Computed values

NbNaO₃, (10-11) slab, about 9 Å thick, with S for the outermost O; HSE06@PBE; theoretical E_gap 4.27 eV
rhombohedral BN; DFT-LDA; theoretical E_gap 3.93 eV; vs experiment: optical gap = 5.95 eV (3-layer polytype, 8 K, micro-photoluminescence)